DFT results

HISS gives Ru6WNbSi4 (I4/mmm) (at 2 GPa) a volume per atom of 12.8 Å3/atom.
DFT (LDA) gives Mg2Zn2CdO5 (Cm) a volume per atom of 12.3 Å3/atom.
DFT (LDA) predicts that AgAuCl6 (R-3) (-1% biaxial strain in the (0001) plane) has a volume per atom of 21.1 Å3/atom.
DFT-HSE06 gives ordered Hg0.25Zn0.75S0.75Te0.25 (R3m) (-0.8% uniaxial strain along [1-100]) a volume per atom of 23.3 Å3/atom.
Experiment gives CrN (Fm-3m) a volume of 8.92 Å³/atom (diffraction). MS-B86bl gives CrN (P-6m2) a volume per atom of 8.0 Å3/atom.
When Ag (P63/mmc) is measured, the volume is 17.81 Å³/atom (diffraction). optB88-vdW gives hcp Ag (P63/mmc) a volume per atom of 17.7 Å3/atom.
DFT-PBEsol predicts that LuSeO3F (P21/m) has a volume per atom of 15.8 Å3/atom.
EAM (force field) gives CuAuAl4 (I422) a volume per atom of 17.3 Å3/atom.
DFT-PBEsol predicts that ordered Mg0.5Hg0.5O (R-3m) (at 16 GPa) has a volume per atom of 11.8 Å3/atom.
SevenNet-0+D3(BJ) (machine-learned potential) predicts that HfBa2S4 (I4/mmm) (-0.75% biaxial strain in the (001) plane) has a volume per atom of 27.0 Å3/atom.
rVV10 predicts that Ir3RuSr8 (Pm-3m) has a volume per atom of 32.1 Å3/atom.
Measurements on MoP (P-6m2) find a volume of 14.35 Å³/atom (diffraction). DFT-HSE06 gives hexagonal MoP a volume per atom of 14.1 Å3/atom.
MACE-MPA-0 (machine-learned potential) gives SrCaCdAsSb (Cmc21) (-1% uniaxial strain along [100]) a volume per atom of 29.4 Å3/atom.
DFT-PBEsol gives KNa2Au3P2 (R-3m) a volume per atom of 22.8 Å3/atom.
PET-MAD-S 1.6 (machine-learned potential) predicts that La3Y2LuSe3S3 (Cm) has a volume per atom of 24.5 Å3/atom.
DFT-PBEsol gives BiAl6Ba2Sb (Amm2) a volume per atom of 25.6 Å3/atom.
DFT-HSE06 predicts that W2V3 (Fmmm) has a volume per atom of 14.2 Å3/atom.
In experiments on unstrained Si (Fd-3m), the volume is 20.02 Å³/atom (diffraction). WC predicts that hexagonal diamond Si (P63/mmc) (+0.5% uniaxial strain along [0001]) has a volume per atom of 20.4 Å3/atom.
In the lab, CuPd (Pm-3m) shows a volume of 13.34 Å³/atom (diffraction). SCAN+rVV10 predicts that B2 CuPd (Pm-3m) has a volume per atom of 13.0 Å3/atom.
DFT-r2SCAN predicts that monoclinic NbAlO4 (C2/m) has a volume per atom of 11.8 Å3/atom.
DFT-PBEsol gives Ge2Sn4SiC (Amm2) (+0.8% uniaxial strain along [100]) a volume per atom of 24.9 Å3/atom.
rVV10 predicts that GaPSe4 (P-42c) (at 1 GPa) has a volume per atom of 27.1 Å3/atom.
PET-OMat-S (machine-learned potential) gives RuWTi2 (Fm-3m) a volume per atom of 15.3 Å3/atom.
As measured, YSi2 (P6/mmm) has a volume of 17.71 Å³/atom (diffraction). rev-vdW-DF2 gives tetragonal YSi2 a volume per atom of 19.1 Å3/atom.
r2SCAN+SOC predicts that PdBa4P (P2/m) has a volume per atom of 49.3 Å3/atom.
PET-OMat-S (machine-learned potential) gives GaMgPt2 (P4/mmm) a volume per atom of 15.6 Å3/atom.
HSE03 gives ordered Sn0.8Ge0.1Si0.1 (I-4) a volume per atom of 32.3 Å3/atom.
r2SCAN+D3(BJ) gives ZrS2 (R-3m) (+1% biaxial strain in the (0001) plane) a volume per atom of 23.3 Å3/atom.
DFT-PBEsol gives Cu3MgB (Pm-3m) a volume per atom of 12.3 Å3/atom.
DFT-HSE06 predicts that Ir4Ti (I4/m) has a volume per atom of 14.2 Å3/atom.
DFT-PBEsol predicts that Na2CdPbS2Se2 (Fmm2) has a volume per atom of 29.1 Å3/atom.
DFT-r2SCAN gives ordered BeSe0.5Te0.5 (I-42d) (+2.25% biaxial strain in the (100) plane) a volume per atom of 20.3 Å3/atom.